Calculated properties

[DFT (LDA)] cobalt monoaluminide (CoAl) [R-3m, no. 166]: density of states within about 0.2 eV of the Fermi level = 0.905 states/eV per atom, mean Fermi velocity = 3.339 10⁵ m/s, spin polarisation near the Fermi level = -38.70 %, largest spin moment on one atom = 0.698 μB
[PBE+U] EuRe2BSi [Cmcm]: formation energy = -0.19 eV/atom
[DFT (PBE)] Sm3Mn4Si4 [Immm, no. 71]: lattice constant a = 4.167 Å, lattice constant b = 6.813 Å, lattice constant c = 13.80 Å
[DFT (PBE)] YScAl2N4 [Pmm2, no. 25], -3% biaxial strain in the (001) plane, other dimensions held: mean distance to the nearest neighbour = 2.071 Å, shortest distance from N to its first shell of neighbours = 1.992 Å, longest distance from N to its first shell of neighbours = 2.333 Å
[RPBE] ordered Na0.5Li0.5NbO3 [R3, no. 146], at 6 GPa: mean electron effective mass = 1.49 m_e
[DFT (PBEsol)] GeSi5N8 [I-4], +1.6% biaxial strain in the (001) plane: energy relative to the unstrained cell = 5.239 meV/atom, mean in-plane stress, positive in tension = 5.451 GPa
[PET-OMat-S (machine-learned potential)] TiWSi4 [Amm2, no. 38], -3.6% biaxial strain in the (001) plane: energy relative to the unstrained cell = 32.71 meV/atom, mean in-plane stress, positive in tension = -10.21 GPa
[DFT (LDA)] ferroelectric lithium metaniobate, +1.5% biaxial strain in the (0001) plane: volume = 10.4 Å³/atom; vs observed: unstrained LiNbO3 (R3c): volume = 10.62 Å³/atom (diffraction)